Simulation summary

ScGaBr6 (Fm-3m) was studied in HSE, where its volume per atom equals 35 Å³ per atom.
Within r2SCAN+rVV10, Ge2Sn3ZnO6 (P4mm) is found to have a volume per atom of 16 Å³ per atom.
Ta6MoCo5 (Immm) was studied in EAM (force field) (remark: not the ground state), where its volume per atom equals 15 Å³ per atom.
CoPd2Ni9 (I4/mmm) (ordered I4/mmm structure with 56% unlike-atom pairs) was studied in MACE-MPA-0 (machine-learned potential), where its volume per atom equals 12 Å³ per atom.
Within GGA-PBEsol, ScTa3 (Fm-3m) is found to have a volume per atom of 18 Å³ per atom.
SrAg2SnS3Se (P1) (+1.5% [010] uniaxial strain) was studied in PET-OMat-S (machine-learned potential), where its volume per atom equals 26 Å³ per atom.
MnNi2In3 (P4/mmm) was studied in GGA-PBEsol, where its volume per atom equals 15 Å³ per atom.
Within GGA-PBEsol, CdHg3STe3 (Pmm2) is found to have a volume per atom of 32 Å³ per atom.
Within r2SCAN+D3(BJ), Hf2ZrNbS8 (P3m1) (-0.8% uniaxial strain along [1-100]) is found to have a volume per atom of 21 Å³ per atom.
Ta3Nb2CrC6 (P3m1) (-3% [1-100] uniaxial strain) was studied in PET-OMat-S (machine-learned potential), where its volume per atom equals 11 Å³ per atom.
Within PET-OMat-S+D3(BJ) (machine-learned potential), Ca4MgTe5 (R-3m) (3 GPa) is found to have a volume per atom of 28 Å³ per atom.
Within r²SCAN, IrCuCdGa (I-4m2) is found to have a volume per atom of 15 Å³ per atom.
Fe5AlSi4 (P4/mmm) was studied in r²SCAN, where its volume per atom equals 10 Å³ per atom.
Within GGA-PBEsol, Na2InBS4 (I-4) is found to have a volume per atom of 21 Å³ per atom.
Experiment gives TiRuSi (Ima2) a volume of 14.16 Å³/atom (diffraction). Within r²SCAN, TiRuSi (Pnma) is found to have a volume per atom of 14 Å³ per atom.
Within revTPSS, La2Sn2O7 (Fd-3m) (-2% [001] uniaxial strain) is found to have a volume per atom of 14 Å³ per atom.
Within rev-vdW-DF2, ZrNbSe4 (P2/m) (+3% uniaxial strain along [001]) is found to have a volume per atom of 24 Å³ per atom.
HfS2Br2 (C2/m) ((001)-plane biaxial strain: +3%) was studied in r2SCAN+D3(BJ), where its volume per atom equals 27 Å³ per atom.
When unstrained CaF2 (Fm-3m) is measured, the volume is 13.59 Å³/atom (298 K, diffraction). Within r²SCAN, CaF2 (Fm-3m) (-0.5% [111] uniaxial strain) is found to have a volume per atom of 13 Å³ per atom.
PtCu5 (C2/m) was studied in GGA-PBEsol, where its volume per atom equals 12 Å³ per atom.
Within PET-MAD-S 1.6 (machine-learned potential), PtPd2Mg (P4/mmm) is found to have a volume per atom of 15 Å³ per atom.
Au3Ag4Pd2In3 (P3m1) was studied in r²SCAN, where its volume per atom equals 18 Å³ per atom.
Within PET-MAD-S 1.6+D3(BJ) (machine-learned potential), Fr4K2ICl5 (P-3m1) (6 GPa) (remark: doubtful: it relaxed to a cell whose proportions differ from the given one's by over 8%) is found to have a volume per atom of 32 Å³ per atom.
K2CaI4 (I4/mmm) was studied in r²SCAN, where its volume per atom equals 48 Å³ per atom.